Measurements on MgF2 (P42/mnm) find a formation enthalpy of -1124 kJ/mol, or -3.883 eV/atom (quoted CODATA key value). With AM05, we obtain for rutile MgF2 (P42/mnm) a ΔHf of -3.5 eV/atom.
With optB86b-vdW, we obtain for H6IrKPb (P3m1) (remark: doubtful: it includes the strain energy of another functional's geometry) a ΔHf of -0.1 eV/atom.
With DFT (PBEsol), we obtain for AlGaMgSSe2Te (P1) a ΔHf of -0.8 eV/atom.
With PET-OMAD-S (machine-learned potential), we obtain for ordered SnHf0.75Zr0.25S3 (Pm) a ΔHf of -1.2 eV/atom.
With SG4, we obtain for Ba2Sb4Sn2Sr (C2/m) (remark: doubtful: it includes the strain energy of another functional's geometry) a ΔHf of -0.7 eV/atom.
Experiment gives CuGaTe2 (I-42d) a formation enthalpy of -168.2 kJ/mol. With r2SCAN meta-GGA, we obtain for CuGaTe2 (P3m1) a ΔHf of -0.3 eV/atom.
Calculations on Hf2Zn (I4/mmm) with r2SCAN meta-GGA yield a ΔHf of -0.2 eV/atom.
Calculations on ordered Hf1.5Zr2.5CN (C2) with DFT (PBEsol) yield a ΔHf of -1.0 eV/atom.
Calculations on ordered Sr2Au3Al0.5Ga0.5 (Fmm2) with DFT (PBEsol) yield a ΔHf of -0.7 eV/atom.
Calculations on FePtPdNi (I-4m2) with HSE06 hybrid DFT (remark: doubtful: it includes the strain energy of another functional's geometry) yield a ΔHf of -0.4 eV/atom.
With MS1, we obtain for SrCa2In2As4 (C2/m) (remark: doubtful: it includes the strain energy of another functional's geometry) a ΔHf of -0.8 eV/atom.
With HSE06 hybrid DFT, we obtain for Al5Ni4Ti (P4/mmm) (remark: doubtful: it includes the strain energy of another functional's geometry) a ΔHf of -0.7 eV/atom.
Calculations on SeSn6Te4 (C2) with r2SCAN meta-GGA yield a ΔHf of -0.1 eV/atom.
Calculations on Al2GeO9Ti2 (C2/m) with DFT-LDA (remark: doubtful: it includes the strain energy of another functional's geometry) yield a ΔHf of -2.9 eV/atom.
Calculations on a sheet of Ta2Mo3S10 (Cm) (1 layer) with r²SCAN+SOC (remark: doubtful: it includes the strain energy of another functional's geometry) yield a ΔHf of -1.1 eV/atom.
Calculations on Cu6LaSi2 (P4/mmm) with DFT (PBEsol) yield a ΔHf of -0.3 eV/atom.
Calculations on SrLaIn (P63/mmc) with r²SCAN+SOC yield a ΔHf of -0.5 eV/atom.
Calculations on PtAg2 (P2/m) with PET-MAD-S 1.6 (machine-learned potential) yield a ΔHf of 0.0 eV/atom.
In experiments on GeO2 (P3221), the formation enthalpy is -131.7 kcal/mol, or -1.904 eV/atom (quartz type). With r2SCAN meta-GGA, we obtain for alpha-quartz GeO2 (P3_221) a ΔHf of -1.8 eV/atom.
Calculations on Br3I3IrLi2 (P1) with LAK (remark: doubtful: it includes the strain energy of another functional's geometry) yield a ΔHf of -1.0 eV/atom.
Calculations on GeMoSi (P3_212) with r2SCAN meta-GGA yield a ΔHf of -0.2 eV/atom.
Calculations on Br7CsLu2 (Cmmm) with LAK (remark: doubtful: it includes the strain energy of another functional's geometry) yield a ΔHf of -2.2 eV/atom.
With MACE-MPA-0 (machine-learned potential), we obtain for CsAcSSe (R3m) a ΔHf of -1.8 eV/atom.
Calculations on CaMgPt2Al2 (P-3m1) with r2SCAN meta-GGA yield a ΔHf of -1.0 eV/atom.